Simulation summary

r²SCAN gives a two-dimensional crystal of titanium diselenide (strained -1.5% along both in-plane axes) a work function of 5.4 eV.
GGA-PBE predicts that O6ScSr2Ta in P4/mmm, no. 123 (keeping the Sr2AlTaO6 lattice) has a calculated band gap of 1.2 eV.
PBE+D3(BJ) predicts that sinoite (disilicon dinitride oxide) ((001) plane strained biaxially by +1%) has a volume of 12 Å³/atom. Measurements on unstrained Si2N2O (Cmc21) find a volume of 11.81 Å³/atom (diffraction).
GGA-PBE gives Ge5N8Si in Pm, no. 6 (remark: doubtful) a hole mass (harmonic mean over directions) of 8.617 m_e.
rev-vdW-DF2 predicts that SeTeW in P-3m1, no. 164 has a calculated band gap of 0.6 eV.
r²SCAN predicts that ScInN2 in R-3m (-4.5% uniaxial strain along [0001], other dimensions held) has an energy relative to the unstrained cell of 29.86 meV/atom and a uniaxial stress, positive in tension of -18.05 GPa.
GGA-PBEsol gives Ga2InN3 in Cm, no. 8 (-1% axial strain in the [010] direction) a lattice constant a of 14.42 Å, a lattice constant b of 3.249 Å, a lattice constant c of 6.609 Å, a density of 6.525 g/cm³, a mean distance to the nearest neighbour of 1.975 Å and a shortest distance from In to its first shell of neighbours of 2.115 Å.
PBE+D3(BJ) predicts that MoS3TeW in P3m1, no. 156 ((0001) plane strained biaxially by -4.5%) has a lattice constant a of 3.086 Å, a lattice constant c of 12.65 Å, a density of 8.009 g/cm³, a mean distance to the nearest neighbour of 2.436 Å, a shortest distance from Te to its first shell of neighbours of 2.697 Å and a longest distance from Te to its first shell of neighbours of 2.697 Å.
PET-OMAD-S (machine-learned potential) gives Au3IrPd2 in C2/m, no. 12 ((100)-plane biaxial strain: -2.4%, cell clamped out of plane) an energy relative to the unstrained cell of 27.56 meV/atom and a mean in-plane stress, positive in tension of -12.75 GPa.
GGA-PBEsol predicts that a sheet of Sn2SSe (on the lattice of Ge2SSe) has a mean distance to the nearest neighbour of 2.652 Å, a height between the outermost atoms of 3.306 Å and a mean distance from the Sn site to its first shell of neighbours of 2.775 Å.
DFT-LDA gives Ge5S4Se6 in P-3m1 (+3.6% biaxial strain in the (0001) plane) a density of states within about 0.4 eV of the Fermi level of 0.299 states/eV per atom, an energy relative to the unstrained cell of 19.07 meV/atom and a mean in-plane stress, positive in tension of 3.685 GPa.
revPBE gives PdCrO2 in C2/m (+3% uniaxial strain along [010], other dimensions held) a density of states within about 0.4 eV of the Fermi level of 0.262 states/eV per atom and a largest spin moment on one atom of 2.598 μB. Experiment gives unstrained PdCrO2 (delafossite, R-3m) an ordered moment of 2.2 μB (single crystal, for Cr, 2 K, single-crystal neutron diffraction).
HSE06@PBE gives Al3GaO6 in R-3 (-1% biaxial strain in the (0001) plane) a calculated smallest direct gap of 6.943 eV. In the lab, Al3GaO6 (alloy, R-3c) shows a band gap of 7.88 eV (film, XPS energy-loss onset).
SevenNet-l3i5 (machine-learned potential) gives CoRh2NiAl4 in I4mm a lowest optical phonon at the zone centre (negative if imaginary) of 111.7 cm⁻¹.
MACE-MPA-0 (machine-learned potential) predicts that gray tin (tin) (pressure: 3 GPa) has a volume of 33 Å³/atom. In the lab, Sn (Fd-3m) at ambient pressure shows a volume of 34.19 Å³/atom (diffraction).
PET-MAD-S 1.6 (machine-learned potential) gives fluorite-type AuGa2 a shear modulus (Hill average) of 18.90 GPa, a Young's modulus (Hill average) of 52.91 GPa, an elastic constant C11 of 102.2 GPa, an elastic constant C12 of 80.71 GPa, an elastic constant C44 of 27.59 GPa and a Poisson's ratio (Hill average) of 0.400.